Compound, Symmetry, Theory, Result, lab value
Na₅GaS₄, P4̄2₁c, r²SCAN, density 2.12 g/cm³; energy above competing phases 58 meV/atom; cohesive energy 3.20 eV/atom, -
(S₂OF₂)(SeF₄), P1, r²SCAN+D3, energy of formation -1.39 eV/atom, -
AsF₅, P6₃/mmc, HSE06, calculated least direct gap 7.63 eV, -
PrLuO₃, Cmcm, r²SCAN, volume 14.1 Å³/atom, -
BiIrSe, P2₁/c, r²SCAN, density 12.21 g/cm³; energy above competing phases 297 meV/atom; cohesive energy 4.00 eV/atom; states at Fermi level 0.58 per eV per atom, "BiIrSe (pyrite type, P213): density 12.82 g/cm³ (298 K, ordered, X-ray density)"
Mn₅P₂Se₂, Pccm, r²SCAN, density 4.30 g/cm³; cohesive energy 3.81 eV/atom, -
Fr₂CsTe₂, R3̄m, the RPA on the volume (on PBEsol's orbitals), volume by the RPA 52.47 Å³ per atom, -
Sr₂MnSbO₆, I4/m, r²SCAN, largest atomic moment 3.25 μB; magnetisation 0.37 T; lead of parallel spins over the best other order 7 meV per magnetic atom, -
Ta₂V₃Si, P6₃/mmc, r²SCAN, volume 14.6 Å³/atom, -
MnF₄, I4/mmm, PBE, largest atomic moment 2.28 μB; magnetisation 0.48 T; size of the spin polarisation at Fermi level 100 %; lead of parallel spins over the best other order 14 meV per magnetic atom, -
fluorite-type ScH₂, -, PBE, volume 9.1 Å³/atom, volume 9.12 Å³/atom (diffraction)
glaserite-type Rb₃NaRu₂O₈, -, r²SCAN, net moment 0.00 μB/atom, -